Computed values

We ran DFT (r2SCAN) on D022 Ni3V (+1.5% biaxial strain in the (001) plane, other dimensions held) (remark: without LO-TO splitting) and found that its highest zone-center phonon frequency is 259 cm-1.

In experiments on Ba2YAg5S6 (C2/m), a = 14.02, b = 4.18, c = 11.28 Å (295 K, Weissenberg X-ray photography, on the paper's own axes). When Ba2YAg5S6 (barium yttrium silver sulfide) [C2/m] (+1% biaxial strain in the (010) plane) is calculated with DFT-PBEsol, the lattice constant a is 13.84 Å, the lattice constant b is 4.101 Å, the lattice constant c is 11.07 Å, the density is 5.806 g/cm³, the mean distance to the nearest neighbour is 2.602 Å and the shortest distance from S to its first shell of neighbours is 2.380 Å.

When CMo3N3Ta [P3m1] is calculated with DFT-PBEsol, the volume is 12.1 Å³/atom.

We ran AM05 on Cl4F2SrZn2 [C2/m] (remark: doubtful: it includes the strain energy of another functional's geometry) and found that its energy of mixing from SrZn2F6 and SrZn2Cl6 in the C2/m structure is 53.13 meV/atom.

When ScHf2N3 (scandium hafnium nitride) [Immm] is calculated with DFT-PBEsol, the bulk modulus is 261 GPa.

As measured, HfSe2 (P-3m1) has a band gap of 1.13 eV (1T octahedral layered). When 1T-HfSe2 is calculated with optB88-vdW, the calculated band gap is 0.55 eV.

When NaInSnF6 [P312] is calculated with hybrid DFT (HSE06), the calculated smallest direct gap is 4.639 eV.

We ran DFT (LDA) on the Mg-Zr compound MgZr3 [Pmmn] and found that its density of states within about 0.2 eV of the Fermi level is 0.988 states/eV per atom.